First-principles data

trigonal CaMg2PBi [P3m1] | PET-OMAD-S (machine-learned potential) | lowest optical-branch frequency at the BZ center (negative for an imaginary mode): 102.5 cm⁻¹
monoclinic BST50 (BaSrTi2O6) [Pm] | DFT (PBEsol) | E_form: -3.25 eV atom⁻¹
rhombohedral KLiBi2O6 [R32], P = 3 GPa | DFT (PBEsol) | volume change: -2.802 %
orthorhombic Fe2CuNi5 [Pmmm], under biaxial strain of +1% in the (001) plane, other dimensions fixed | MACE-MPA-0 (machine-learned potential) | E_strained − E_unstrained: 2.974 meV per atom | average of the two in-plane principal stresses (tension taken as positive): 4.098 GPa
tetragonal Fe5Rh4Cu [P4/m] | DFT (PBEsol) | electronic density of states near the Fermi level (within about 0.2 eV): 0.982 states/eV per atom | near-EF spin polarization: -76.32 % | largest on-site spin moment: 3.184 Bohr magnetons
cubic boron nitride, -2.4% [110] uniaxial strain | DFT (r2SCAN) (remark: without LO-TO splitting) | maximum zone-center phonon frequency (no LO-TO splitting): 1104 cm⁻¹ [measured: unstrained BN (zinc blende, F-43m): highest zone-centre phonon = 1055 cm⁻¹ (UV Raman)]
tetragonal PbCuTe2 [P4/mmm] | DFT (PBEsol) | electronic density of states near the Fermi level (within about 0.2 eV): 0.615 states/eV per atom
SnCdO2 [Cm] | GW (G0W0 from PBEsol) | computed bandgap: 1.44 eV
Sn3GeSSe7, freestanding sheet, +1% in-plane biaxial strain | SCAN (remark: doubtful) | ionization potential (IP): 6.27 eV
HfZrTi2O8 [P422] | DFT (PBEsol) | E_form: -3.36 eV atom⁻¹
trigonal BaCd2P2 [P-3m1], under biaxial strain of +1.6% in the (0001) plane, other dimensions fixed | PET-OMat-S (machine-learned potential) | E_strained − E_unstrained: 4.823 meV per atom | average of the two in-plane principal stresses (tension taken as positive): 1.751 GPa
cubic Ti5W3 [Im-3m] | WC | electronic density of states near the Fermi level (within about 0.2 eV): 1.675 states/eV per atom
B2PN, freestanding sheet, uniaxial strain εxx = -1.6%, x ∥ shortest lattice vector | PET-MAD-S 1.6 (machine-learned potential) | E_strained − E_unstrained: 5.073 meV per atom | uniaxial stress (tension positive): -2.736 N/m
tetragonal NaCuLu2O4 [I-4m2] | MACE-MPA-0 (machine-learned potential) | lowest optical-branch frequency at the BZ center (negative for an imaginary mode): 55.02 cm⁻¹
PtNi7Ge2Si6 [Pm], +1.2% biaxial strain in the (010) plane | RPBE | electronic density of states near the Fermi level (within about 0.4 eV): 0.302 states/eV per atom
rhombohedral SnSi4C5 [R3m], ε_biax = +1.2% in the (11-20) plane | PET-OMAD-S+D3(BJ) (machine-learned potential) | cell volume per atom: 11.4 Å³/atom
Bi2SeTe2, freestanding sheet, uniaxial strain εyy = -2%, y in-plane and ⊥ shortest lattice vector | DFT (r2SCAN) | effective mass of electrons: 0.12 mₑ
tetragonal C5SiN8 [I-4] | DFT (PBE) | effective mass of electrons: 0.74 mₑ
trigonal Na2Li2Se3S [P3m1] | MACE-MPA-0+D3(BJ) (machine-learned potential) | E_form: -0.88 eV atom⁻¹
trigonal SnSiP2 [P3m1] | DFT (PBE) | E_form: -0.04 eV atom⁻¹
tetragonal FeCo3 [P4/mmm], under biaxial strain of +2% in the (100) plane, other dimensions fixed | DFT (PBE) | electronic density of states near the Fermi level (within about 0.2 eV): 1.079 states/eV per atom | average Fermi velocity: 3.020 10⁵ m/s | near-EF spin polarization: -69.36 % | largest on-site spin moment: 2.654 Bohr magnetons | average of the two in-plane principal stresses (tension taken as positive): 8.475 GPa
cubic Laves phase LuAl2, with the lattice vectors of ScAl2 | DFT (r2SCAN) | electronic density of states near the Fermi level (within about 0.2 eV): 0.527 states/eV per atom | Voigt–Reuss–Hill shear modulus: 83.97 GPa | isotropic Young's modulus in the Voigt–Reuss–Hill (VRH) scheme: 202.2 GPa | C11: 242.2 GPa | C12: 49.85 GPa | C44: 76.70 GPa
cobalt fluoride (CoF2), freestanding sheet | DFT (PBEsol) | magnetic moment: 1.00 μ_B/atom
monoclinic Mg3Cd4SeTe6 [Cm], ε_biax = +1% in the (001) plane | PBEsol+D3 | E_strained − E_unstrained: 0.822 meV per atom | average of the two in-plane principal stresses (tension taken as positive): 0.416 GPa